With r2SCAN, we obtain for KIn3(101) (I-4m2) (remark: may be polar) an E_surf of 0.31 J m-2. Calculations on baddeleyite-type TaON with HSE06 yield a computed E_g^dir of 3.40 eV, a density of 11.01 g/cm³ and an energy relative to the most stable decomposition products of -38 meV/atom. When TaON (P21/c) is measured, the smallest direct gap is 2.67 eV (powder, optical). With r²SCAN+rVV10, we obtain for ScHf(CN2)2N (P-1) a mean atomic volume of 13.3 Å3/atom. Calculations on La2Mn2ThP2O4 (I4/mmm) with HSE06 yield a computed E_g^dir of 1.74 eV, a density of 6.49 g/cm³ and an energy relative to the most stable decomposition products of 8 meV/atom. With r2SCAN, we obtain for Ca2TbCr3Te4 (P4mm) a density of 5.63 g/cm³, an energy relative to the most stable decomposition products of 332 meV/atom and a DOS at the Fermi level of 0.17 per eV per atom. With r²SCAN+rVV10, we obtain for InAlSnO5 (P21/c) a magnetization M of 0.00 Bohr magnetons per atom. Calculations on Pd2SnBi2 (Pnma) with r²SCAN+rVV10 yield a formation energy per atom of -0.30 eV atom⁻¹. With r2SCAN, we obtain for Hf2VAu (Pmma) a magnetization M of 0.00 Bohr magnetons per atom. With r2SCAN, we obtain for Cu2WO6 (P42/mnm) (spin-paired calculation) a density of 7.30 g/cm³, a cohesive energy of 4.86 eV atom⁻¹ and a DOS at the Fermi level of 0.17 per eV per atom. With r2SCAN, we obtain for CoPdBe (I4mm) a mean atomic volume of 11.2 Å3/atom. With r2SCAN, we obtain for ZrCo3Ge3 (Pnma) a highest magnetic moment on any atom of 1.11 μ_B, a spontaneous magnetization of 0.00 T, a modulus of the electron spin polarization P(E_F) of 0.00 % and a lowest energy among non-FM spin configurations, referenced to FM of -31 meV per magnetic atom. With r2SCAN, we obtain for YBeZrN3 (Cmcm) (spin-paired calculation) a mean atomic volume of 11.7 Å3/atom. With r²SCAN+rVV10, we obtain for Th2OsTe (R-3m) a magnetization M of 0.00 Bohr magnetons per atom. With r²SCAN+rVV10, we obtain for Ga2MoO6 (P2/c) a computed E_g^dir of 2.67 eV. Calculations on Ac4Fe4NiGe7 (Cm) with r2SCAN yield a shear modulus μ of 48 GPa and an E of 119 GPa. With r²SCAN+U, we obtain for NaFe3O5 (F23) a shear modulus μ of 23 GPa and an E of 58 GPa. With r2SCAN, we obtain for Sc3Ti4N8 (I4/mmm) a magnetization M of 0.00 Bohr magnetons per atom. Calculations on SrMg2O3 (Cmcm) with r2SCAN yield a formation energy per atom of -2.68 eV atom⁻¹. Calculations on CuHgO2 (C2/m) with r²SCAN+U+rVV10 yield a computed E_g^dir of 1.37 eV. Calculations on CoMoN2 (P63/mmc) with PBEsol yield a density of 8.63 g/cm³, an energy relative to the most stable decomposition products of 68 meV/atom and a DOS at the Fermi level of 0.53 per eV per atom. With r2SCAN, we obtain for Zr2GeN4 (P-4m2) a mean atomic volume of 12.5 Å3/atom. Calculations on Sc6HfN6 (R-3) with r2SCAN yield a magnetization M of 0.00 Bohr magnetons per atom. With r2SCAN, we obtain for TiMnH (R3) a highest magnetic moment on any atom of 2.63 μ_B, a spontaneous magnetization of 0.69 T, a modulus of the electron spin polarization P(E_F) of 22 % and a lowest energy among non-FM spin configurations, referenced to FM of 50 meV per magnetic atom. With r2SCAN, we obtain for Sr2CrMn2P2O2 (I4/mmm) a bulk modulus K of 74 GPa.